DFT results

formula & symmetry & case & method & remark & result & experimental value \\
\hline
Li6PBi & P-6m2 & - & DFT (PBE) & without LO-TO splitting & ω$_{max}$(Γ) 470 cm^-1 & - \\
M'-type YTaO$_{4}$ & - & - & SevenNet-l3i5 (machine-learned potential) & - & volume 12.7 Å^3/atom & volume 12.25 Å³/atom (diffraction) \\
Hg2AsBr & R3m & - & PBE+D3(BJ) & - & ΔE$_{f}$ -0.13 eV atom⁻¹ & - \\
Cu2ZnSnSTe3 & P1, no. 1 & uniaxial strain ∥ [001]: -2.4% & DFT (PBEsol) & - & E$_{strain}$ 3.125 meV atom⁻¹; applied uniaxial stress (σ > 0 for tension) -1.572 GPa & - \\
rhombohedral BaTiO$_{3}$ & - & - & DFT (PBE) & - & average electron effective mass 1.04 m0 & BaTiO3 (P4mm): electron mass 6.5 m_e \\
Ni$_{2}$GeSi & Pmn2$_{1}$ & - & PW91 & - & DOS within ~0.2 eV of E$_{F}$ 0.287 states/eV per atom & - \\
Pb$_{5}$SnS$_{4}$Se$_{2}$ & C2/m & uniaxial strain ε = +3% along [010] & DFT (r2SCAN) & - & average electron effective mass 0.16 m0 & - \\
SiC & R3m & - & hybrid DFT (HSE06) & - & theoretical E$_{g}$^dir 2.876 eV & SiC (3C, F-43m): smallest direct gap 6.0 eV (298 K) \\
Ge$_{3}$Si & P3m1 & +4.5% shear deformation between [0001] and [11$\bar{2}$0] & Tersoff (force field) & - & softest optical mode frequency at q = 0 (negative if unstable) 116.2 cm^-1 & - \\
ScAlN$_{2}$ & P4/mmm & uniaxial strain ε = +1% along [100] & DFT (PBEsol) & - & volume 10.0 Å^3/atom & - \\
Ge$_{2}$InGaTe$_{5}$ & P3m1 & - & DFT-LDA & - & DOS within ~0.2 eV of E$_{F}$ 0.333 states/eV per atom & - \\
NaBiS$_{2}$ & I4$_{1}$/amd & (001) biaxial strain, ε = -1% & DFT (PBEsol) & - & average electron effective mass 0.14 m0 & - \\
Al$_{5}$GaP$_{6}$ & P31m & (0001) biaxial strain, ε = -1.6% & DFT (PBE) & - & theoretical E$_{g}$^dir 2.087 eV & - \\
Mo$_{2}$CoNiP$_{2}$ & P$\bar{6}$2m & (0001) biaxial strain, ε = -1% & DFT (PBE) & - & lattice strain Δd/d$_{0}$ of the (0001) planes 0.912 % & - \\
TaSiC$_{2}$ & P3m1 & under biaxial strain of +2.25% in the (0001) plane, other dimensions fixed & DFT (PBE) & - & DOS within ~0.2 eV of E$_{F}$ 0.203 states/eV per atom; E$_{strain}$ 17.48 meV atom⁻¹; ⟨σ$_{∥}$⟩ (tension positive) 9.695 GPa & - \\
RuO2 & Pa-3 & - & DFT (PBE) & doubtful: it includes the strain energy of another functional's geometry & energy relative to the rutile phase 75.80 meV atom⁻¹ & - \\
MgCl$_{2}$ & P4$_{2}$/mnm & (001) biaxial strain, ε = +2% & GW (G0W0 from LDA) & - & theoretical E$_{gap}$ 7.05 eV & unstrained MgCl2 (R-3m): band gap 7.5 eV (estimated from Cl K X-ray emission and absorption spectra) \\
rutile TiO$_{2}$ & P4$_{2}$/mnm & - & GFN1-xTB (tight binding) & - & volume 9.3 Å^3/atom & volume 10.41 Å³/atom (diffraction) \\
rock-salt HfN & Fm-3m & -3% uniaxial strain along [001] & DFT-LDA & - & DOS within ~0.2 eV of E$_{F}$ 0.295 states/eV per atom; mean carrier speed at the Fermi energy 10.97 10⁵ m/s & - \\
ReMo2WS8 & P-6m2 & ε_biax = -1.2% in the (0001) plane & GFN1-xTB (tight binding) & doubtful: it relaxed to a cell whose proportions differ from the given one's by over 8% & volume 17.1 Å^3/atom & - \\
8H-ZnS & P6$_{3}$mc & 2 GPa & DFT-LDA & - & average electron effective mass 0.18 m0 & ZnS (phase not stated) at ambient pressure: electron mass 0.28 m_e (300 K) \\
TiTaW$_{2}$Mo$_{4}$ & P4/mmm & - & EAM (force field) & - & elastic constant C$_{44}$ 113.7 GPa & - \\
AgCrS$_{2}$ & R3m & - & DFT (PBE) & - & theoretical E$_{gap}$ 0.84 eV & - \\
zinc-blende GaAs & F-43m & - & SevenNet-0 (machine-learned potential) & - & volume 23.8 Å^3/atom & volume 22.59 Å³/atom (diffraction) \\